Simulation summary

At the PET-OMat-S (machine-learned potential) level, Al₃PAsSb (space group Imm2) (remark: without LO-TO splitting) shows a highest Γ-point phonon frequency of 392 cm^-1. According to PET-OMAD-S (machine-learned potential), ZrGeO₄ (space group Cmmm) (+3% uniaxial strain along [100], other dimensions held) has an E_strained − E_unstrained of 12.47 meV per atom and a σ (uniaxial, tension positive) of 11.52 GPa. At the PET-MAD-S 1.6 (machine-learned potential) level, AlB₃P₄ (space group Imm2) (remark: doubtful: it includes the strain energy of another functional's geometry) shows an enthalpy of formation of 0.2 eV atom⁻¹. According to rev-vdW-DF2, TaReS4 (space group P-6m2) has an enthalpy of formation of -0.8 eV atom⁻¹. According to DFT (PBE), BaGa₂HfO₆ (space group I4̄2m) has a computed smallest direct gap of 2.703 eV. In experiments on Cd2SnO4 (Pbam), the volume is 12.51 Å³/atom (diffraction). At the SevenNet-l3i5 (machine-learned potential) level, inverse spinel Cd₂SnO₄ (space group Imma) shows a volume per atom of 15 Å³/atom. At the DFT (PBE) level, Ga4AlN5 (space group R3m) shows an electron effective mass of 0.17 m0. According to DFT (r2SCAN), HfMnZn (space group Ama2) (on the lattice of TaMnZn) has an electronic DOS in a window of about ±0.4 eV centered on the Fermi energy of 0.791 states/eV per atom. At the TPSS level, rhombohedral BiFeO₃ (space group R3c) (+1.5% biaxial strain in the (0001) plane) shows an electron effective mass of 5.13 m0. According to DFT-LDA, ScZnInO₄ (space group R3m) has a Voigt–Reuss–Hill shear modulus of 56.30 GPa, a Hill-averaged Young's modulus of 152.1 GPa, a c11 of 267.7 GPa, a c12 of 168.5 GPa and a c13 of 105.8 GPa. At the HSE06@PBE level, K2SnGeI6 (space group Pm) shows a computed smallest direct gap of 2.637 eV. According to DFT (PBE), CdI2-type PdTe₂ (at 3 GPa) (remark: without LO-TO splitting) has a highest Γ-point phonon frequency of 183 cm^-1. At the DFT (r2SCAN) level, ordered Hf₀.₇₅Zr₀.₂₅O₂ (space group P4̄m2) (-1% biaxial strain in the (100) plane) shows a c-axis length of 10.27 Å, a density of 9.588 g/cm3, a mean nearest-neighbour distance of 2.057 Å, a shortest O–neighbor distance in the first coordination shell of 2.048 Å, a d_max from O to its first coordination shell of 2.078 Å and an out-of-plane strain ε⊥ for the (100) orientation of 0.793 %. At the DFT (r2SCAN) level, Ruddlesden-Popper Sr₂TiO₄ (-1.5% biaxial strain in the (100) plane) (remark: doubtful) shows a lowest optical-branch frequency at the BZ center (negative for an imaginary mode) of 110.0 cm^-1. At the DFT (PBE) level, Bi-V shows an electronic DOS in a window of about ±0.4 eV centered on the Fermi energy of 0.679 states/eV per atom. According to HSE03, a 2D form of HfSeTe (+4.8% biaxial strain in its plane) has a computed E_gap of 0.9 eV.